Within r2SCAN, Ru (Fm-3m) is found to have a volume of 14 Å³ per atom. Measurements on Ru (P63/mmc) find a volume of 13.55 Å³/atom (diffraction).
Within r2SCAN, cesium silver titanium selenide (Cs2Ag2TiSe4) (P42/mcm, No. 132) (constrained to the Cs2Ag2TiS4 lattice) is found to have an electron effective mass m* of 0.83 m0.
Within r²SCAN+rVV10, trigonal selenium (biaxially strained by +1.2% in the (11-20) plane) is found to have an elastic strain energy of 1.282 meV atom⁻¹ and a mean in-plane normal stress in the tension-positive convention of 0.686 GPa.
strontium aluminum zirconium oxide (SrAl2ZrO6) (R32, No. 155) was studied in PBE0, where its calculated smallest direct gap equals 5.887 eV.
Ga4S3Se3 (P2/m, No. 10) was studied in r²SCAN+D3(BJ), where its ΔEf equals -0.6 eV per atom.
Within LDA+U, calcite-type manganese(II) carbonate is found to have a harmonic mean of the directional hole effective masses of 2.117 m0 and a max. atomic spin moment ms of 4.592 μB. As measured, it has an ordered moment of 5 μB (calcite, for Mn).
BeBrCl (Ima2) (+1% uniaxial strain along [001]) was studied in r²SCAN+D3(BJ), where its calculated smallest direct gap equals 6.463 eV.
Within PBEsol, ZnTe (P6422) (+2.25% biaxial strain in the (0001) plane, other dimensions held) is found to have a mean nearest-neighbour (NN) spacing of 2.702 angstrom, a minimum distance from Te to its nearest neighbors of 2.702 angstrom and a longest Te–X distance (X = first-shell neighbor) of 2.702 angstrom.